Computed values

| Formula | Symmetry | Case | Theory | Result | observed |
|---|---|---|---|---|---|
| InGa2As2Sb | I-4m2, No. 119 | (100) surface, slab thickness = 6.3 Å | LDA | VBM depth below vacuum 4.8 eV | - |
| ScAg2InO4 | P-3m1 | - | PBEsol | lowest Γ-point phonon frequency excluding acoustic modes (imaginary reported as negative) 32.68 1/cm | - |
| SnGeSi4 | I-4m2, No. 119 | - | r²SCAN | calculated widest gap in the density of states around EF 0.451 eV; calculated gap between the highest occupied and lowest unoccupied levels 0.451 eV | - |
| Hf3ZrSe5Te3 | P1, No. 1 | Nb_Hf center (next to 4 Se and 2 Te), 1-in-6 replacement | r²SCAN | calculated gap between the highest occupied and lowest unoccupied levels 0.000 eV | - |
| scandium vanadate | Cmcm, No. 63 | - | r²SCAN | ΔHf -3.2 eV/atom | - |
| TiPt4S3Se7 | P3m1, No. 156 | I_S center (site 1 of 3), 1-in-9 replacement | HSE06+D3(BJ) | energy of substitution 1.1 eV | - |
| Hf3ZrS7Te | P3m1, No. 156 | Ta_Zr center, 1-in-4 replacement | HSE06+D3(BJ) | DOS near EF (about ±0.4 eV) 0.173 states/eV per atom | - |
| Hf2Ta2C3 | R3m, No. 160 | (11-20) surface, slab thickness = 8.0 Å | PBEsol | surface energy per unit area 3.4 J m⁻² | - |
| stishovite (silica) | - | - | HSE06 | calculated E_gap 7.6 eV | optical gap 8.75 eV (single crystal, 290 K, optical absorption threshold) |
| TiMo | Pmmn, No. 59 | - | PBEsol | average volume per atom 16 Å³ per atom | - |
| β-Mn-type Mo3Al2C | - | Ni_Al center, 1-in-8 replacement | r²SCAN | cell length a 6.838 Å; average bond length at the dopant site (12 nearest neighbors) 2.769 Å; relative change in mean atomic volume -0.838 % | - |
| RbCuO2 | C2/c | (100) surface, 9.6 Å film | PBEsol | calculated E_gap 0.2 eV | - |